crystal, space group, case, method, remark, result, experimental value
lithium nitridoborate, "P4_2/mnm, tetragonal", under 5 GPa pressure, DD-RSH-CAM, -, calculated electronic band gap 5.84 eV, -
MgAgNiAl, F-43m, -, PET-OMat-S (machine-learned potential), -, formation enthalpy -0.25 eV/atom, -
Sc-Ni-Zn compound ScNi4Zn, "F-43m, cubic", -, PBEsol+DMFT, -, max. long-lived d moment (PM state) 0.088 μ_B; largest instantaneous d-shell moment m_inst 0.992 μ_B; ratio of the quasiparticle effective mass to the band mass 1.508, -
zinc-blende SiGe, F-43m, +1.5% uniaxial strain along [110], HSE06, -, calculated minimum direct band gap 2.298 eV; E(ε) − E(0) 2.322 meV atom⁻¹; tension-positive uniaxial stress 2.302 GPa, -
Mo-Au compound MoAu3, "Pmmn, orthorhombic", -, HSE06, -, DOS near EF (about ±0.2 eV) 0.426 states/eV per atom; spin polarization near EF 19.61 %; maximum spin magnetic moment on a single atom 2.738 μ_B, -
Mn3Ca2As2O2, "I-4m2, tetragonal", -, PBEsol+U, -, magnetization M 0.53 μB per atom, -
V-Ir-Mn compound VIrMn, "P6_3/mmc, hexagonal", -, HSE06, -, volume 12.4 A^3/atom, -
barium platinum germanide (BaPtGe3), "Fmm2, orthorhombic", -, HSE06, -, DOS near EF (about ±0.4 eV) 0.286 states/eV per atom, -
magnesium zirconium nitride (MgZr2N), "R-3m, rhombohedral", -, PBEsol, -, "bulk resistivity × MFP, basal plane 12.08 10⁻¹⁶ Ω m²; bulk resistivity × MFP, c direction 12.36 10⁻¹⁶ Ω m²", -
Pb3TeSe8, "R-3m, rhombohedral", -, r²SCAN+rVV10, -, formation enthalpy -0.10 eV/atom, -
sodium cesium niobium oxide (Na2CsNbO4), "I-42m, tetragonal", "(001) biaxial strain, ε = -3%", vdW-DF3-opt2, -, lowest optical-branch frequency at the BZ center (negative for an imaginary mode) 89.84 cm-1, -
calcium lanthanum zirconium oxide (CaLa2ZrO6), "R3, rhombohedral", -, r2SCAN, doubtful, CBM effective mass 1.45 m0, -
NaRbTeCl6, "P312, trigonal", under uniaxial strain of -2.4% in the [1-100] direction, r²SCAN+D3(BJ), without LO-TO splitting, highest phonon wavenumber at q = 0 (without LO–TO splitting) 282 cm-1, -
scandium indium aluminum nitride (ScInAl2N4), "C2/m, monoclinic", -, HSE06+BSE, -, n_BSE(589 nm) 2.677, -
MoSi2-type PdTi2, -, "(110) biaxial strain, ε = -0.75%", vdW-DF3-opt2, -, volume 15.7 A^3/atom, unstrained PdTi2 (I4/mmm): volume 16.00 Å³/atom (diffraction)
titanium niobium gallium arsenide (TiNbGa2As2), "P4mm, tetragonal", -, SevenNet-0 (machine-learned potential), -, formation enthalpy -0.54 eV/atom, -
Ca2SrRa3Se3Te3, "Cm, monoclinic", -, N12, doubtful, CBM effective mass 0.41 m0, -
Fe-Al-Pb compound Fe3Al2Pb, "P-3m1, trigonal", -, WC, -, volume 13.2 A^3/atom, -
CdSiF6, "R-3, rhombohedral", -, PBEsol, -, volume 12.6 A^3/atom, -
silver scandium lead oxide (AgScPbO4), "I-4, tetragonal", -, SevenNet-l3i5 (machine-learned potential), -, lowest optical-branch frequency at the BZ center (negative for an imaginary mode) 56.01 cm-1, -
Mg-Ni compound Mg5Ni, "P4/mmm, tetragonal", -, MACE-MPA-0 (machine-learned potential), -, lowest optical-branch frequency at the BZ center (negative for an imaginary mode) 88.08 cm-1, -
yttrium indium scandium telluride (YInSc2Te2), "P4mm, tetragonal", "(001) biaxial strain, ε = +1.6%", r2SCAN, -, lattice parameter along the a axis 4.502 angstrom; c lattice constant 8.006 angstrom; D_calc 5.617 g/cm^3; mean nearest-neighbor separation 3.044 angstrom; distance from indium to the closest atom in its first coordination shell 3.271 angstrom; largest In–ligand distance in the first coordination shell 4.011 angstrom, -
δ-SnAu, -, "under biaxial strain of +2.4% in the (0001) plane, other dimensions fixed", r²SCAN+D3(BJ), -, DOS near EF (about ±0.2 eV) 0.322 states/eV per atom; average vF 11.96 10⁵ m/s; half-trace of the in-plane stress tensor (compression negative) 4.373 GPa, -
Ge2STe, "Cm, monoclinic", "(001) biaxial strain, ε = +1%", PET-MAD-S 1.6 (machine-learned potential), doubtful: it relaxed to a cell whose proportions differ from the given one's by over 8%, volume 25.2 A^3/atom, -
Ag-Cu-Au-Sn compound Ag3CuAu2Sn2, "Amm2, orthorhombic", at the lattice parameters of Ag3CuNi2Sn2, HSEsol, -, calculated electronic band gap 0.00 eV, -
HfTi2Fe2OsAl6, Cm, -, MACE-MPA-0 (machine-learned potential), -, "Hill-averaged shear modulus GH 43.56 GPa; VRH Young's modulus 120.1 GPa; highest Gamma-point phonon wavenumber of the calculated cell 405.4 cm-1; energy of mixing ΔE_mix (reference states: HfTi2Os3Al6 and HfTi2Fe3Al6, both in space group Imm2) -13.09 meV atom⁻¹; Poisson's ratio νH in the Hill approximation 0.378; polycrystalline longitudinal elastic wave velocity vl 5.628 km/s", -
indium gallium aluminum arsenide (In2GaAl2As5), "I-4m2, tetragonal", -, r2SCAN, -, volume 25.0 A^3/atom, -
ScInN2, R-3m, -, PBEsol, -, Debye temperature derived from elastic moduli 621.8 K, -
Ta-Sn compound TaSn, "P2_13, cubic", -, r2SCAN, -, lattice parameter along the a axis 5.419 angstrom; D_calc 12.51 g/cm^3; mean nearest-neighbor separation 2.751 angstrom, -
Y2C3N6, C2/m, -, HSE06, -, formation enthalpy -0.85 eV/atom, -
lanthanum copper germanide (La3CuGe3), "Imm2, orthorhombic", "(001) biaxial strain, ε = -3%", HSE06, -, DOS near EF (about ±0.2 eV) 0.617 states/eV per atom; E(ε) − E(0) 20.48 meV atom⁻¹; half-trace of the in-plane stress tensor (compression negative) -4.726 GPa, -
SnCdCu2SSe3, "Cm, monoclinic", under uniaxial strain of +3% in the [010] direction, HSE06, -, calculated electronic band gap 0.75 eV, -